Simulation summary

Task: estimate the MACE-MPA-0 (machine-learned potential) result for FePbGe (space group Ima2).
Answer: Hill-averaged shear modulus G_H 30.04 GPa, polycrystalline Young's modulus (Hill) 78.76 GPa, ν_VRH 0.311, isotropic aggregate V_P 3.316 km/s, polycrystalline shear wave velocity 1.736 km/s and Θ_D (elastic) 218.0 K

Task: estimate the DFT-HSE06 result for CrGeF4 (space group C2/c) (at 3 gigapascals).
Answer: atomic volume 14 Å³/atom

Task: estimate the SevenNet-0 (machine-learned potential) result for CeAgCd2 (space group Pm-3m).
Answer: K_0 55 GPa

Q: What does DFT-r2SCAN give for C15H10O2 (space group P-1)?
A: The harmonic mean of the directional hole effective masses is 2.272 mₑ.

Task: estimate the DFT-PBEsol result for CeY3Rh4P4 (space group C2) (+1% biaxial strain in the (001) plane).
Answer: calculated bandgap energy 0.0 eV

Task: estimate the DFT-PBEsol result for BaIn3 (space group Pm-3m).
Answer: E_form -0.3 eV per atom

Task: estimate the DFT-HSE06 result for HgBe4Se2Te3 (space group R3m).
Answer: E_form -0.5 eV per atom

Q: What does BEEF-vdW give for Li6UO6 (space group R-3m) (+2% uniaxial strain along [1-100])?
A: The atomic volume is 12 Å³/atom.
Experimentally, unstrained Li6UO6 (R-3m) has a volume of 11.35 Å³/atom (diffraction).

Q: What does DFT-r2SCAN give for In3Ga3Sb2As4 (space group P3m1)?
A: The D_calc is 5.468 g cm⁻³, the average nearest-neighbour interatomic distance is 2.582 Å, the a-axis lattice constant is 4.256 Å, the unit-cell parameter c is 21.24 Å and the mean distance between the antimony site and the 4 closest atoms is 2.734 Å.

Task: estimate the DFT-r2SCAN result for CaNi2As2 (space group P4/nmm) (-1.5% biaxial strain in the (001) plane).
Answer: atomic volume 16 Å³/atom

Task: estimate the MS-B86bl result for Ta3NbCo8Ga4 (space group Pm-3m) (magnetic moments reversed on every other (110) plane).
Answer: total magnetic moment per atom 0.0 μ_B/atom

Task: estimate the DFT (LDA) result for Na2LiMoO3F3 (space group R3) (remark: doubtful: it includes the strain energy of another functional's geometry).
Answer: E_form -2.7 eV per atom

Task: estimate the MACE-MPA-0+D3(BJ) (machine-learned potential) result for C6H16Cu2N2O12 (space group P-1) (at 1.5 gigapascals) (remark: without LO-TO splitting).
Answer: highest Γ-point phonon frequency 3350 cm⁻¹

Q: What does PBEsol+DMFT give for ScV2Si4 (space group I4/mmm) (at 8 gigapascals)?
A: The maximum PM-phase persistent d-shell moment is 0.186 μB, the maximum instantaneous local moment of a d shell is 1.807 μB and the quasiparticle mass renormalization is 1.156.

Q: What does DFT-PBEsol give for Ti3Co4Ag (space group R-3m)?
A: The C33 is 287.8 GPa, the C44 is 41.22 GPa, the ν_VRH is 0.389, the isotropic aggregate V_P is 5.675 km/s, the polycrystalline shear wave velocity is 2.418 km/s and the Θ_D (elastic) is 349.6 K.

Q: What does DFT-HSE06 give for Au3Cu3Sn2 (space group Pmmm)?
A: The density of states N(E) averaged over approximately E_F ± 0.2 eV is 0.242 states/eV per atom.